DFT results

crystal & symmetry & case & functional & remark & result & experiment \\
\hline
Ga3Al2N2Sb3 & Cm & - & PBEsol & - & enthalpy of formation -0.13 eV per atom & - \\
ordered LuTe$_{0.5}$S$_{0.5}$ & P6$_{3}$/mmc & - & r²SCAN & - & isotropic aggregate V$_{S}$ 2.285 km/s; Debye characteristic temperature from elastic data 266.7 K & - \\
AgGaSc & P$\bar{6}$m2 & - & MACE-MPA-0 (machine-learned potential) & - & C44 32.65 GPa; ν (Hill average) 0.275; polycrystalline longitudinal sound velocity 4.534 km/s; isotropic aggregate V$_{S}$ 2.526 km/s; Debye characteristic temperature from elastic data 314.9 K & - \\
CSe2 & P42/mnm & - & optB88-vdW & - & VRH shear modulus G 1.96 GPa; VRH-averaged elastic modulus E 5.36 GPa; C11 6.95 GPa; C12 5.92 GPa; C13 6.37 GPa & - \\
Gd4BiSbC4 & P4/mmm & - & BEEF-vdW & - & net spin moment 2.77 Bohr magnetons per atom & - \\
rock-salt tin telluride & Fm$\bar{3}$m & - & PET-MAD-S 1.6 (machine-learned potential) & - & average volume per atom 32.6 Å³ per atom & volume 31.55 Å³/atom (diffraction) \\
DySiZn & P$\bar{6}$m2 & - & PBEsol & - & enthalpy of formation -0.63 eV per atom & - \\
PdIrNi2Ge2 & P-6m2 & - & r²SCAN & - & ρ$_{calc}$ 11.64 g/cm³; average nearest-neighbor distance ⟨d$_{NN}$⟩ 2.480 angstrom; unit cell dimension a 4.188 angstrom; c-axis lattice parameter 5.273 angstrom; average of the 11 shortest interatomic distances from the Ir site 2.645 angstrom & - \\
Ca$_{2}$Ir$_{4}$LiSi$_{3}$ & P$\bar{4}$m2 & - & r²SCAN & - & C33 209.3 GPa; C44 56.95 GPa; ν (Hill average) 0.317; polycrystalline longitudinal sound velocity 4.967 km/s; isotropic aggregate V$_{S}$ 2.570 km/s; Debye characteristic temperature from elastic data 336.2 K & - \\
CuPt$_{3}$Si$_{6}$ & R$\bar{3}$m & - & vdW-DF-C09 & doubtful: it includes the strain energy of another functional's geometry & enthalpy of formation -0.32 eV per atom & - \\
AlIn$_{4}$P$_{3}$Sb$_{2}$ & I$\bar{4}$m2 & - & PBEsol & doubtful: the gap is so narrow that the bands may be inverted & directional harmonic mean hole mass ⟨1/m$_{h}$*⟩⁻¹ 0.064 mₑ & - \\
AsBa$_{2}$BiSn & Cmc2$_{1}$ & - & HSE06 & - & calculated direct band gap 0.442 eV & - \\
AlSc$_{3}$ & P4/mmm & using the Pu$_{3}$Al cell parameters & HSE06 & - & calculated electronic band gap 0.00 eV & - \\
F$_{3}$Xe & P2$_{1}$/c & - & HSE06+D3 & - & unit cell dimension a 6.724 angstrom; b-axis lattice constant 7.418 angstrom; c-axis lattice parameter 6.388 angstrom; ρ$_{calc}$ 3.928 g/cm³; average nearest-neighbor distance ⟨d$_{NN}$⟩ 1.967 angstrom; interaxial angle β in the conventional cell 92.31 deg & - \\
vanadium monoselenide (VSe) & P6$_{3}$/mmc & +2.4% (10$\bar{1}$0) biaxial strain, out-of-plane dimension fixed & LDA & not the ground state & electronic density of states near the Fermi level (within about 0.2 eV) 1.133 states/eV per atom; mean magnitude of the group velocity on the Fermi surface 2.016 10⁵ m/s; DOS spin polarization near E$_{F}$ 66.10 %; maximum site-projected spin moment 2.937 Bohr magnetons & - \\
Bi$_{3}$NiPt & P2$_{1}$/m & under an applied pressure of 2 GPa & HISS+SOC & - & electronic density of states near the Fermi level (within about 0.2 eV) 0.403 states/eV per atom & - \\